DFT results

| compound | symmetry | method | remark | result | experiment |
|---|---|---|---|---|---|
| trigonal Br6RbSnTb | P312 | HSE06 | 4f levels left out | calculated energy band gap 4.21 eV | - |
| rhombohedral AgBi2S3Te | R-3m | r2SCAN+rVV10 | - | real part of the dielectric function at 633 nm 13; ε_2 at 633 nm 4.0 | - |
| trigonal Cl6MnNaPu | P-31c | r2SCAN+U | - | net magnetic moment μ 0.00 μ_B/atom | - |
| monoclinic ORh2Y6 | P21/c | r2SCAN | - | m(Rh) 0.04 μ_B | - |
| tetragonal Co2Hf2Y | I4/mmm | r2SCAN | - | DOS(E_F) 0.58 per eV per atom | - |
| tetragonal AuCu3Pd2 | P4/mmm | r2SCAN | - | spectral reflectance R(λ) at 450 nm 55 %; spectral reflectance R(λ) at 550 nm 61 %; spectral reflectance R(λ) at 633 nm 65 %; spectral reflectance R(λ) at 650 nm 66 % | - |
| orthorhombic C18H14N2O5 | Cmc21 | r2SCAN+rVV10 | - | effective mass of holes in the b direction 22 m_e | - |
| rhombohedral AgCY2 | R-3m | r2SCAN | - | real part of the dielectric function at 633 nm 6.6; ε_2 at 633 nm 15 | - |
| triclinic HgC3NH4Br2 | P-1 | HSE06 | - | calculated smallest valence-to-conduction band separation at the same k-point 3.78 eV; calculated SOC-corrected band gap 3.66 eV; calculated minimum direct band gap with spin-orbit coupling 3.73 eV | - |
| tetragonal Sc2Zn5Zr | I4/mmm | r2SCAN | - | site-averaged Sc spin moment (incl. induced contributions) 0.26 μ_B | - |
| SrMg2ZnGe | I4mm | r2SCAN | - | average QTAIM atomic volume of Sr 20.6 Å³; average QTAIM atomic volume of Mg 8.9 Å³; average QTAIM atomic volume of Zn 37.4 Å³; average QTAIM atomic volume of Ge 41.4 Å³ | - |
| triclinic C14H12ClNO3 | P-1 | r2SCAN+rVV10 | - | splitting of the top two valence bands 0.01 eV | - |
| monoclinic Au2CuF8 | P21/c | HSE06 | - | calculated smallest valence-to-conduction band separation at the same k-point 3.82 eV; calculated SOC-corrected band gap 3.81 eV | - |
| orthorhombic Ge3La2Pd | Imm2 | r2SCAN | - | atomic volume 23.2 Å3/atom | - |
| orthorhombic CdS2Zn | Pmn21 | r2SCAN | - | m_e* 0.19 m_e | - |
| Nb4PdIn | Cmmm | r2SCAN | - | bulk modulus K 164 GPa | - |
| trigonal CoF9K3Zn2 | P-3m1 | r2SCAN+U | - | calculated energy band gap 3.98 eV | - |
| Mg3Ti2VN6 | P-1 | r2SCAN | - | splitting between the top valence band and the next same-spin band 0.25 eV | - |
| triclinic C16H10O2S | P-1 | r2SCAN+rVV10 | - | band gap pressure coefficient -69.2 meV/GPa; calculated volume deformation potential of the band gap a_V 0.91 eV; calculated V(∂E_g^dir/∂V) 0.93 eV; incompressibility K 13.1 GPa | - |
| hexagonal AgCdLa | P-6m2 | r2SCAN | - | bare Drude plasma energy 3.96 eV; lowest bare plasma energy over all polarisations 3.56 eV; lowest-energy plasmon 3.83 eV; photon-energy span of the clear window above the plasmon 0.00 eV; localised surface plasmon Q factor (−ε_1/ε_2) for 633 nm light 1.0; solar absorptivity of the opaque material 34 % | - |
| hexagonal Ca6InN5 | P63/mcm | r2SCAN | - | atomic volume 18.5 Å3/atom | - |
| monoclinic Au5Ge2Sb2 | C2/m | r2SCAN | - | DOS(E_F) 0.42 per eV per atom | - |
| monoclinic C9H8ClCoN3O3 | Cc | r2SCAN+rVV10 shifted to the HSE06 gap | - | lowest photon energy with direct absorption coefficient α_dir ≥ 1 μm⁻¹ 3.57 eV; calculated absorption onset energy minus bandgap 0.02 eV; lowest photon energy with direct absorption coefficient α_dir ≥ 10 μm⁻¹ 3.92 eV; α_dir(589 nm) 0.00 per μm; maximum theoretical PV efficiency for a 0.5-micrometer-thick absorber (direct absorption only) 1.0 % | - |
| LaGa2 | I41/amd | r2SCAN | - | formation energy from the elements -0.80 eV atom⁻¹ | LaGa2 (P6/mmm): formation enthalpy -0.717 eV per atom (give or take 0.025, by direct synthesis calorimetry) |